Computed values

formula  space group  experiment  method  formation energy [eV per atom]
YFeRhSi2  I-4m2  -  r2SCAN+rVV10  -0.86
ZrCuSi2  P4/nmm  -  r²SCAN  -0.54
Th3CuAl5  P-62m  -  r²SCAN  -0.45
TlPb2O2Br3  C2/m  -  r2SCAN+rVV10  -1.02
Sc2TcCo  Fm-3m  -  r²SCAN  -0.14
AcUO4  P4/mmm  -  r²SCAN  -3.62
CuAlHfSe4  I-4  -  r2SCAN+rVV10  -0.90
KTeO2F  P1  -  r²SCAN  -1.74
RbScS2  R-3m  -  r2SCAN+rVV10  -2.02
ThCu2Sn  P63/mmc  -  r²SCAN  -0.42
DyPtSn  P-62m  -  r²SCAN  -1.20
SrSi  Pnma  SrSi (Cmcm): formation enthalpy -103.4 kJ/mol (powder, 298 K, Knudsen effusion mass spectrometry and weight loss)  r²SCAN  -0.54
CoFe2AsTe5  P-1  -  r2SCAN+rVV10  -0.11
Y2O2ICl  R3m  -  r²SCAN  -3.18
CeAc2O5  R-3m  -  r²SCAN  -3.61
YWN3  Cc  -  r²SCAN  -1.18
BaLa2O2F4  P4/nmm  -  r2SCAN+rVV10  -4.19
BaPt5  P6/mmm  -  r²SCAN  -0.57
MgPd2Sn  P4/mmm  -  r²SCAN  -0.63
Ba2OSe  P4/nmm  -  r²SCAN  -2.55
L12 TiIr3  -  -  PBE  -0.72
YRh2Sb  Fm-3m  -  r²SCAN  -0.74
HgZr2TiS6  P3m1  -  r²SCAN  -1.49
NaCu5S3  P6322  -  r²SCAN  -0.45
CaNi  R-3m  -  r²SCAN  0.15
thorium monosulfide (ThS)  Fm-3m  formation enthalpy -94.5 kcal/mol (single crystal, 298 K)  r2SCAN+rVV10  -2.08
Li2Er8H8S9  R-3m  -  PBEsol  -1.61
Tb2Mg3Ni3  Cm  -  r²SCAN  -0.22
ZrNF  P4/nmm  -  HSE06+D3  -2.38
sulvanite-type Cu3TaSe4  P-43m  -  r²SCAN  -0.60
Rh6PbAs4  P-6m2  -  r²SCAN  -0.44
KYS2  R-3m  -  r²SCAN  -2.19